Calculated properties

crystal	space group	case	theory	remark	result	lab value
tetragonal Sc2OsAu	P4/mmm	-	r²SCAN	-	density of states within about 0.2 eV of the Fermi level 0.425 states/eV per atom; mean Fermi velocity 6.287 10⁵ m/s; shear modulus (Hill average) 55.94 GPa; Young's modulus (Hill average) 147.5 GPa; elastic constant C11 236.2 GPa; elastic constant C12 87.29 GPa	-
monoclinic Mn2Fe2Co3	Cm	-	MEAM (force field)	without LO-TO splitting	highest zone-center phonon frequency 279 cm-1	-
trigonal Fe2Al3	P-3m1	-	r²SCAN	not the ground state; doubtful	bulk modulus 113 GPa	-
orthorhombic Nb5Pb	Cmmm	-1% biaxial strain in the (010) plane	r2SCAN+SOC	-	density of states within about 0.2 eV of the Fermi level 0.767 states/eV per atom	-
orthorhombic Mn3Ga5	Pmmm	-	MVS	-	density of states within about 0.2 eV of the Fermi level 0.423 states/eV per atom; spin polarisation near the Fermi level -17.13 %; largest spin moment on one atom 3.685 μB	-
monoclinic CuNiO2	C2/m	spins parallel	SOGGA	-	net magnetic moment 0.25 μB/atom	-
trigonal ordered Hg0.375Zn0.625S0.75Te0.25	P3m1	+1% uniaxial strain along [0001]	GGA-PBEsol	-	calculated band gap 0.00 eV	-
monoclinic Ta2Nb9	C2/m	+4.5% uniaxial strain along [001]	PET-OMAD-S (machine-learned potential)	-	energy relative to the unstrained cell 5.292 meV/atom; uniaxial stress, positive in tension 2.264 GPa	-
CaInF6	Fm-3m	-	SCAN+rVV10	-	formation energy -2.80 eV/atom	-
L12 trinickel aluminide	-	+1% biaxial strain in the (001) plane	HSE	-	density of states within about 0.2 eV of the Fermi level 0.217 states/eV per atom; spin polarisation near the Fermi level 17.63 %; largest spin moment on one atom 0.575 μB	unstrained Ni3Al (cubic Cu3Au type (L1_2), Pm-3m): ordered moment = 0.075 μB (for Ni, magnetisation)
rhombohedral ScZrP2	R-3m	-1.2% uniaxial strain along [0001]	r²SCAN	-	volume 18.5 Å³/atom	-
cubic ordered PbHf0.5Ti0.5O3	Fm-3m	-	GGA-PBEsol	-	bulk modulus 186 GPa	-
trigonal Ti2TaSe2Te4	P3m1	-	r2SCAN+rVV10	-	formation energy -0.73 eV/atom	-
orthorhombic Mn5FeC2	Pmn2_1	at 4 GPa	DFT-LDA	-	density of states within about 0.4 eV of the Fermi level 1.137 states/eV per atom	-
orthorhombic Rb2MgPo2	Ibam	-	r²SCAN	-	hole mass (harmonic mean over directions) 1.344 m_e	-
orthorhombic indium oxybromide	Pmmn	on the lattice of TlOBr	r2SCAN+D3(BJ)	-	shear modulus (Hill average) 16.57 GPa; Young's modulus (Hill average) 38.60 GPa; Poisson's ratio (Hill average) 0.165	-